Simulation summary

ordered WS1.2Se0.8 (space group Cm)
functional: r2SCAN+D3(BJ)
cell volume per atom: 19 Å³/atom

La2CuTiS6 (space group Fm-3m)
functional: GGA-PBEsol
lattice parameter along the a axis: 9.249 angstrom
mass density: 4.882 g/cm³
average nearest-neighbor distance ⟨dNN⟩: 2.491 angstrom

Ga2AlN3 (space group P3m1), -1.5% biaxial strain in the (0001) plane
functional: HSE06@PBE
calculated VBM–CBM gap: 3.8 eV
observed: Ga2AlN3 (alloy, P63mc): band gap 4.09 eV (film, photoluminescence peak)

ordered W0.5Mo0.5Si2 (space group P2), -1.6% biaxial strain parallel to (001)
functional: GGA-PBEsol
cell volume per atom: 13 Å³/atom

FeCoNi (space group Imm2), +1% axial strain in the [010] direction
functional: PET-OMat-S (machine-learned potential)
cell volume per atom: 11 Å³/atom

WSiC2 (space group Pm)
functional: PET-MAD-S 1.6 (machine-learned potential)
frequency of the lowest Γ-point optical mode (negative values denote imaginary frequencies): 56.07 cm-1

PtS2, sheet, on the lattice of PtSe2
functional: HSEsol
calculated VBM–CBM gap: 2.1 eV

BiGaSeTe2, two-dimensional crystal
functional: DFT-LDA
E_vac − E_CBM: 4.7 eV

CsCl-type TiCo
functional: PET-OMat-S (machine-learned potential)
incompressibility: 147 GPa
observed: bulk modulus 154 GPa

hcp metallic silver (space group P63/mmc), -1.5% biaxial strain parallel to (0001)
functional: SCC-DFTB (tight binding)
remark: without LO-TO splitting
maximum zone-center phonon frequency (no LO-TO splitting): 109 cm-1

indium monophosphide (space group R-3m), at a pressure of 12 GPa
functional: HSE06@PBE
calculated Eg (direct): 1.665 eV
observed: InP (F-43m) at ambient pressure: band gap 1.35 eV (300 K)

ordered W0.5Mo0.5S2, two-dimensional crystal, uniaxially strained in-plane by +2%, normal to a shortest lattice vector, remaining dimensions unchanged
functional: r²SCAN
VBM depth below vacuum: 5.9 eV